{"compound": "Hf8Mg15O32Pt", "space_group": "P1, no. 1", "method": "DFT (r2SCAN)", "formation energy [eV atom⁻¹]": -3.12}
{"compound": "Bi2OSr3(111) surface", "space_group": "Cmcm, no. 63", "method": "DFT (r2SCAN)", "surface energy [J m⁻²]": 0.53}
{"compound": "Sb4Te3Se3", "space_group": "Pmc21", "method": "r2SCAN+rVV10", "V/N [Å³/atom]": 31.5}
{"compound": "Zn2GeSiP4", "space_group": "I-4", "system": "Sn on Si's site", "method": "the study of a defect (r2SCAN, against HSE06's band edges)", "defect formation energy at mid-gap under the most favorable growth conditions [eV]": 0.31, "mid-gap defect formation energy minimised over sites and allowed chemical potentials [eV]": 0.31}
{"compound": "Rh2Si2Th", "space_group": "I4/mmm, no. 139", "method": "DFT (r2SCAN)", "K0 [GPa]": 177}
{"compound": "FeHV", "space_group": "Pmma, no. 51", "method": "DFT (r2SCAN)", "G [GPa]": 95, "Young's modulus of elasticity [GPa]": 238}
{"compound": "CaO3", "space_group": "Aea2", "method": "DFT (r2SCAN)", "V/N [Å³/atom]": 12.1}
{"compound": "2H delafossite silver aluminum oxide(10-10) surface", "method": "HSE06, as a correction to r2SCAN+rVV10", "ionisation potential at the HSE06 level [eV]": 6.37, "HSE06 electron affinity of the most stable surface [eV]": 3.49}
{"compound": "La3Ni(031) surface", "space_group": "Pnma, no. 62", "method": "DFT (r2SCAN)", "surface energy [J m⁻²]": 0.77}
{"compound": "PdSbSe", "space_group": "P213", "method": "DFT (r2SCAN)", "magnetic moment [Bohr magnetons per atom]": 0.00}
{"compound": "Ni3Sn2Y(10-10) surface", "space_group": "P-62m, no. 189", "method": "RPBE", "RPBE-calculated hydrogen adsorption energy ΔE_H* [eV]": -0.45, "RPBE-calculated sulfur adsorption energy ΔE_S* [eV]": -1.87, "difference in energy of adsorption (H minus S) at the GGA-RPBE level [eV]": 1.42}
{"compound": "AlNiZr", "space_group": "P-62m, no. 189", "method": "r2SCAN+rVV10", "V/N [Å³/atom]": 15.7}
{"compound": "Mg3MnNi3O8(0001) surface", "space_group": "R-3m, no. 166", "method": "r2SCAN+U", "surface energy [J m⁻²]": 2.16}
{"compound": "Ba2P2S5", "space_group": "Pca21, no. 29", "method": "hybrid DFT (HSE06)", "theoretical band-gap energy [eV]": 2.33}
{"compound": "MnSeTe4Zn4", "space_group": "I-4, no. 82", "method": "hybrid DFT (HSE06)", "theoretical band-gap energy [eV]": 2.44}
{"compound": "O3RhY(011) surface", "space_group": "Pnma, no. 62", "method": "r2SCAN+rVV10", "remark": "may be polar", "surface energy [J m⁻²]": 2.38}
{"compound": "HfMoN(001) surface", "space_group": "P4/nmm, no. 129", "method": "DFT (r2SCAN)", "r²SCAN adsorption energy of H [eV]": 0.35, "OH adsorption energy (r2SCAN) [eV]": -0.935, "E_ads(H) − E_ads(OH) (r²SCAN) [eV]": 1.29}
{"compound": "Al2Sr3Zn3(010) surface", "space_group": "Cmcm, no. 63", "method": "DFT (r2SCAN)", "remark": "on (010), C next to Sr, H to Al and Sr", "CH4 dissociation barrier relative to the adsorbed molecule at the r2SCAN level [eV]": 1.35, "dissociative adsorption barrier of gas-phase CH4 (r2SCAN) [eV]": 1.203, "dissociative chemisorption energy of CH4 with fragments on neighbouring sites at the r²SCAN level [eV]": 0.67, "r2SCAN transition-state energy for CH4 dissociation [eV]": 1.20}
{"compound": "Br6La3NbO4", "space_group": "P63/m, no. 176", "method": "G0W0 from r2SCAN", "bandgap calculated with G0W0 [eV]": 4.47}
{"compound": "Pd3Sn4", "space_group": "C2/m, no. 12", "system": "temperature: 1200", "method": "PET-MAD", "max(αa, αb, αc) − min(αa, αb, αc) for 300–1200 K (MD, universal ML potential) [ppm/°C]": 25.9}
{"compound": "MgNb2O6", "space_group": "Pbcn", "method": "DFT (r2SCAN)", "formation energy [eV atom⁻¹]": -2.99, "expt.": "formation enthalpy -2576 kJ/mol (powder, DSC heat of reaction of MgO with Nb2O5)"}
{"compound": "CrGaNiO4", "space_group": "P4122, no. 91", "method": "DFT (r2SCAN)", "G [GPa]": 87, "Young's modulus of elasticity [GPa]": 230}
{"compound": "SrRh3P2", "space_group": "C2/m", "method": "DFT (PBEsol)", "density [g/cm^3]": 8.05, "E_hull (compound itself excluded from the hull) [meV per atom]": 49, "D(EF) [per eV per atom]": 0.40}
{"compound": "La2Mo3O12", "space_group": "C2/c", "system": "(021) surface", "method": "DFT (r2SCAN)", "surface energy [J m⁻²]": 0.54}
{"compound": "Mg2HgSe3", "space_group": "Cmc21", "method": "DFT (r2SCAN)", "K0 [GPa]": 49}
{"compound": "Mn3Al", "space_group": "I4/mmm", "method": "DFT (r2SCAN)", "magnetic moment [Bohr magnetons per atom]": 0.51}
{"compound": "defect chalcopyrite zinc selenogallate", "space_group": "I-4, no. 82", "method": "hybrid DFT (HSE06)", "formation energy [eV atom⁻¹]": -0.78}
{"compound": "IrSeSn(001) surface", "space_group": "P21/c, no. 14", "method": "band alignment in G0W0 (on r2SCAN's bands)", "remark": "about 0.5 eV more on a face of like energy", "IP (G0W0) [eV]": 5.27, "EA (G0W0) [eV]": 4.42, "one-shot GW hole barrier ΔEv from InP for the most stable surface [eV]": -0.72}
{"compound": "NbPt3", "space_group": "I4/mmm", "method": "DFT (r2SCAN)", "G [GPa]": 112, "Young's modulus of elasticity [GPa]": 296}
{"compound": "O8Ta2Zn3", "space_group": "C2/c, no. 15", "system": "start: r²SCAN", "method": "G0W0 from r2SCAN", "smallest vertical quasi-particle gap at the G₀W₀ level with an r²SCAN reference [eV]": 5.87, "smallest vertical gap minus band gap by single-shot GW on r2SCAN orbitals [eV]": 0.05, "expt.": "band gap 4.5 eV (powder, UV-Vis diffuse reflectance)"}
{"compound": "Co3Fe2Mn(110) surface", "space_group": "P4/mmm, no. 123", "system": "slab: large", "method": "DFT (r2SCAN)", "H2O adsorption energy (r2SCAN) [eV]": -0.55, "NH3 adsorption energy (r2SCAN) [eV]": -0.87, "r2SCAN adsorption energy difference (H2O minus NH3) [eV]": 0.326}
{"compound": "Hf2GaSb3", "space_group": "P-4m2", "system": "(001) surface", "method": "r2SCAN+rVV10", "electron work function [eV]": 4.86}